Computed values

When ordered Bi2Se1.5Te1.5 (C2) is calculated with PBEsol, the average first-shell bond length around the Bi site is 2.946 angstrom.

When ordered Sn0.5Si0.5C (P-4m2) is calculated with PBE, the directionally averaged hole effective mass (harmonic mean) is 0.365 m₀.

We ran PBEsol on Ba2CaB2O6 (C2/m) (-1% biaxial strain in the (001) plane) and found that its average volume per atom is 13.5 Å³ per atom. Measurements on unstrained Ba2CaB2O6 (C2/m) find a volume of 13.76 Å³/atom (diffraction).

When SiGe3 (P3m1) (+1% biaxial strain in the (0001) plane) is calculated with PBEsol, the average volume per atom is 22.3 Å³ per atom.

We ran GLLB-SC on BaAg2ZrTe4 (Cmm2) (at 4 GPa) and found that its calculated band gap is 1.35 eV.

We ran PBEsol on Na2NiO2 (sodium nickel oxide) (P2_1/m) and found that its mass density is 3.770 g/cm³, its mean nearest-neighbour distance is 2.046 angstrom, its a-axis lattice constant is 5.417 angstrom, its lattice parameter b is 2.800 angstrom, its cell parameter along the c axis is 8.249 angstrom and its lattice parameter β (conventional cell) is 105.8 degrees.

We ran PBE on YN (P63/mmc) (started as P63/mmc) and found that its mass density is 4.955 g/cm³, its mean nearest-neighbour distance is 2.324 angstrom, its a-axis lattice constant is 4.026 angstrom, its cell parameter along the c axis is 4.915 angstrom and its shortest distance between yttrium and a neighbouring atom is 2.324 angstrom. Measurements on YN (Fm-3m) find a density of 5.9 g/cm³.

When Tl2La2Sb2O (Imm2) is calculated with MACE-MPA-0 (machine-learned potential) (remark: without LO-TO splitting), the highest-frequency Γ mode without LO–TO splitting is 370 cm-1.

We ran WC on ordered Ga0.5Al0.5Bi (P3m1) and found that its elastic stiffness constant C33 is 86.68 GPa, its elastic stiffness constant C44 is 17.51 GPa, its VRH Poisson's ratio is 0.286, its polycrystalline longitudinal sound velocity is 3.301 km s⁻¹, its v_t (polycrystal) is 1.807 km s⁻¹ and its Debye temperature Θ_D from the average sound velocity is 188.0 K.

When FeCuIr4Se8 (iron copper iridium selenide) (F-43m) (+0.5% uniaxial strain along [001]) is calculated with PET-OMat-S (machine-learned potential) (remark: not the ground state), the average volume per atom is 20.5 Å³ per atom.

When CdZnSSe (Pmm2) (at 1 GPa) is calculated with HSE06@PBE, the calculated band gap is 1.98 eV. In the lab, Cd0.5Zn0.5S0.5Se0.5 (wurtzite, P63mc) shows a band gap of 2.45 eV (film, 300 K, optical transmission).

We ran LDA on Hf5NbCN5 (P3m1) (at 8 GPa) and found that its calculated band gap is 0.00 eV.